Simulation summary

Within DFT-HSE06, CoAg7 (#139) is found to have a DOS near E_F (about ±0.4 eV) of 0.250 states/eV per atom and a maximum spin magnetic moment on a single atom of 2.075 μ_B. Within DFT-r2SCAN, YPd2Tl3 (#191) is found to have a DOS near E_F (about ±0.2 eV) of 0.441 states/eV per atom. ZrTe2O6 (P-3m1) was studied in r2SCAN+D3(BJ), where its theoretical minimum direct energy gap equals 4.096 eV. TaIr5 (#12) (fixed TaPt5 cell) was studied in DFT-HSE06, where its DOS near E_F (about ±0.2 eV) equals 0.602 states/eV per atom. Within DFT-PBEsol, PbPd6Bi (#123) (remark: doubtful) is found to have a DOS near E_F (about ±0.2 eV) of 0.447 states/eV per atom. Within v2-sregTM, CsMg2Cd2As3 (#115) (remark: doubtful) is found to have an effective mass of electrons of 0.37 m0. Within PET-OMat-S (machine-learned potential), Fe3Ir4Si (#139) (remark: not the ground state) is found to have a V/N of 13.3 Å^3/atom. Within HISS, Hf3Al (Pm-3n) is found to have a compression modulus of 109 GPa. Within LAK, TiMoCN (#160) (fixed ZrMoCN cell) is found to have a theoretical bandgap of 0.00 eV. monoclinic AlNbO4 (+1.5% shear, axes [100] and [010]) was studied in DFT-r2SCAN, where its ΔE vs. the undeformed cell equals 0.528 meV/atom and its shear stress τ equals 0.960 GPa. Within PBEsol+SOC, CoPtAgCu (Pmm2) is found to have a DOS near E_F (about ±0.2 eV) of 1.038 states/eV per atom, a maximum spin magnetic moment on a single atom of 1.750 μ_B and a highest atom-resolved orbital moment m_L in absolute value of 0.163 μ_B. Tl6WO12 (#148) (fixed Bi6WO12 cell) was studied in DFT-PBEsol, where its theoretical bandgap equals 0.00 eV. CaS (#194) was studied in DFT-HSE06, where its V/N equals 28.3 Å^3/atom. Experiment gives CaS (Fm-3m) a volume of 23.03 Å³/atom (diffraction). Ru3RhPt2 (#156) was studied in DFT (LDA) (remark: doubtful: it includes the strain energy of another functional's geometry), where its ΔE_f equals 0.01 eV atom⁻¹. Hf6CoGa2 (#189) (at p = 8 GPa) was studied in rMS-RPBEl, where its theoretical bandgap equals 0.00 eV. Ca3Ga4Si2 (#12) (uniaxial strain ε = +2% along [100]) was studied in DFT (LDA), where its DOS near E_F (about ±0.2 eV) equals 0.301 states/eV per atom. EuZnSbF (#129) (+0.75% shear, axes [001] and [100]) was studied in DFT-r2SCAN, where its magnetization M equals 1.74 μ_B/atom. PdAu2In (#156) (uniaxial strain ε = -2.25% along [11-20]) was studied in DFT-PBEsol, where its DOS near E_F (about ±0.2 eV) equals 0.348 states/eV per atom, its ⟨v_F⟩ equals 7.576 10⁵ m/s and its σ_uniaxial (tensile > 0) equals -0.218 GPa. Ag2MoTe4 (#121) was studied in r2SCAN+rVV10 (remark: without LO-TO splitting), where its highest optical phonon frequency at Γ equals 261 cm^-1. Within DFT (LDA), FeAl5 (#189) (AFM stacking of FM (10-11) layers) (remark: doubtful: it includes the strain energy of another functional's geometry) is found to have an energy relative to the ferromagnetically initialized state of -0.71 meV per Fe atom. AgRhSi2 (#11) was studied in PET-OMat-S (machine-learned potential) (remark: without LO-TO splitting), where its highest optical phonon frequency at Γ equals 420 cm^-1. Within DFT-r2SCAN, Fe2Si (#164) ((0001) biaxial strain, ε = +0.5%) (remark: doubtful) is found to have a magnetization M of 0.67 μ_B/atom. Within DFT-r2SCAN, VO (#186) is found to have a DOS near E_F (about ±0.4 eV) of 1.019 states/eV per atom. GaVO4 (#63) (uniaxial strain ε = +0.75% along [100]) was studied in DFT-HSE06, where its theoretical bandgap equals 4.80 eV. Within DFT-r2SCAN, CrPt6Al (#123) is found to have a magnetization M of 0.37 μ_B/atom. MnCoCu2Te4 (#111) was studied in DFT-HSE06, where its maximum spin magnetic moment on a single atom equals 4.158 μ_B. Within DFT-r2SCAN, UPt5Al2 (#139) is found to have a DOS near E_F (about ±0.2 eV) of 0.615 states/eV per atom, a DOS spin polarization near E_F of 61.15 % and a maximum spin magnetic moment on a single atom of 2.295 μ_B. Within revTPSS, LaSnO2Br (#107) is found to have an orientationally averaged effective hole mass (harmonic average) of 1.215 m0. NaBa2Fe2N3 (#15) was studied in DFT-r2SCAN, where its maximum spin magnetic moment on a single atom equals 2.748 μ_B. Sc3Hf2N4 (R-3m) (-0.5% uniaxial strain along [0001]) was studied in DFT-HSE06, where its DOS near E_F (about ±0.2 eV) equals 0.245 states/eV per atom, its ΔE vs. the undeformed cell equals 0.315 meV/atom and its σ_uniaxial (tensile > 0) equals -1.577 GPa. Within DFT-HSE06, RbKH2I4 (I422) (I422 order with 33% unlike pairs) is found to have a V/N of 37.8 Å^3/atom. Within mBJ, CaSnS2 (#123) (remark: doubtful: the gap is so narrow that the bands may be crossed or inverted) is found to have a theoretical bandgap of 0.12 eV.